Computed values

crystal  symmetry  functional  result  expt.
CaMnPH  P4/nmm  HSE06  HSE06 maximum zone-center phonon frequency without the non-analytical term correction 965 1/cm; HSE06-calculated scattering efficiency S of the strongest Raman band above 50 cm⁻¹ 302.2 10⁻⁹ per cm and steradian; total Raman scattering efficiency above 50 cm⁻¹ (HSE06, LO modes excluded) 782.8 10⁻⁹ per cm and steradian; fraction of the total integrated Raman intensity in the strongest peak (HSE06) 39 %  -
delafossite silver chromite  R-3m  HSE06  HSE06 maximum zone-center phonon frequency without the non-analytical term correction 655 1/cm; integrated molar absorption coefficient of the strongest IR line at the HSE06 level 1678 km/mol per formula unit; volume-normalised total infrared band strength at the HSE06 level 47.71 km/mol per Å³; HSE06-calculated ratio of the strongest infrared line's strength to the summed strength of all lines 74 %; strongest IR-active phonon frequency from the HSE06 hybrid functional 484 1/cm  -
RbPrZnS3  Pnma  HSE06  HSE06 maximum zone-center phonon frequency without the non-analytical term correction 322 1/cm; integrated molar absorption coefficient of the strongest IR line at the HSE06 level 403 km/mol per formula unit; volume-normalised total infrared band strength at the HSE06 level 11.89 km/mol per Å³; HSE06-calculated ratio of the strongest infrared line's strength to the summed strength of all lines 22 %  -
Cu2HfO3  P6_3cm  HSE06  HSE06 maximum zone-center phonon frequency without the non-analytical term correction 787 1/cm; integrated molar absorption coefficient of the strongest IR line at the HSE06 level 1298 km/mol per formula unit; volume-normalised total infrared band strength at the HSE06 level 44.16 km/mol per Å³; HSE06-calculated ratio of the strongest infrared line's strength to the summed strength of all lines 36 %  -
Mg3NiO4  I4/mmm  HSE06  HSE06 maximum zone-center phonon frequency without the non-analytical term correction 628 1/cm; integrated molar absorption coefficient of the strongest IR line at the HSE06 level 2318 km/mol per formula unit; volume-normalised total infrared band strength at the HSE06 level 63.95 km/mol per Å³; HSE06-calculated ratio of the strongest infrared line's strength to the summed strength of all lines 49 %; strongest IR-active phonon frequency from the HSE06 hybrid functional 407 1/cm  -
SrCaMn2Bi2H2  Pmma  HSE06  HSE06 maximum zone-center phonon frequency without the non-analytical term correction 894 1/cm; integrated molar absorption coefficient of the strongest IR line at the HSE06 level 6300 km/mol per formula unit; volume-normalised total infrared band strength at the HSE06 level 73.87 km/mol per Å³; HSE06-calculated ratio of the strongest infrared line's strength to the summed strength of all lines 48 %; strongest IR-active phonon frequency from the HSE06 hybrid functional 773 1/cm  -
LiCuO2  P2_1/c  HSE06  HSE06 maximum zone-center phonon frequency without the non-analytical term correction 654 1/cm; HSE06-calculated scattering efficiency S of the strongest Raman band above 50 cm⁻¹ 1254.9 10⁻⁹ per cm and steradian; total Raman scattering efficiency above 50 cm⁻¹ (HSE06, LO modes excluded) 2453.4 10⁻⁹ per cm and steradian; fraction of the total integrated Raman intensity in the strongest peak (HSE06) 51 %; position of the strongest Raman peak (HSE06) 582 1/cm  -
SrZnBiH  P3m1  HSE06  HSE06 maximum zone-center phonon frequency without the non-analytical term correction 1256 1/cm; integrated molar absorption coefficient of the strongest IR line at the HSE06 level 3977 km/mol per formula unit; volume-normalised total infrared band strength at the HSE06 level 78.56 km/mol per Å³; HSE06-calculated ratio of the strongest infrared line's strength to the summed strength of all lines 56 %; strongest IR-active phonon frequency from the HSE06 hybrid functional 646 1/cm  -
KAgF3  Pnma  HSE06  HSE06 maximum zone-center phonon frequency without the non-analytical term correction 446 1/cm  highest zone-centre phonon 464 cm⁻¹ (powder, 123 K, Raman)
mercury(II) chloride  Pnnm  HSE06+D3  HSE06 maximum zone-center phonon frequency without the non-analytical term correction 367 1/cm; HSE06-calculated ratio of the strongest infrared line's strength to the summed strength of all lines 34 %; integrated molar absorption coefficient of the strongest IR line at the HSE06 level 75 km/mol per formula unit; volume-normalised total infrared band strength at the HSE06 level 2.70 km/mol per Å³; strongest IR-active phonon frequency from the HSE06 hybrid functional 367 1/cm  -
MgCdZnP2  P3m1  HSE06  HSE06 maximum zone-center phonon frequency without the non-analytical term correction 315 1/cm; integrated molar absorption coefficient of the strongest IR line at the HSE06 level 1714 km/mol per formula unit; volume-normalised total infrared band strength at the HSE06 level 27.92 km/mol per Å³; HSE06-calculated ratio of the strongest infrared line's strength to the summed strength of all lines 61 %; strongest IR-active phonon frequency from the HSE06 hybrid functional 276 1/cm  -
Zn2InPN4  Pmn21  HSE06  HSE06 maximum zone-center phonon frequency without the non-analytical term correction 917 1/cm; HSE06-calculated scattering efficiency S of the strongest Raman band above 50 cm⁻¹ 98.3 10⁻⁹ per cm and steradian; total Raman scattering efficiency above 50 cm⁻¹ (HSE06, LO modes excluded) 357.4 10⁻⁹ per cm and steradian; fraction of the total integrated Raman intensity in the strongest peak (HSE06) 28 %  -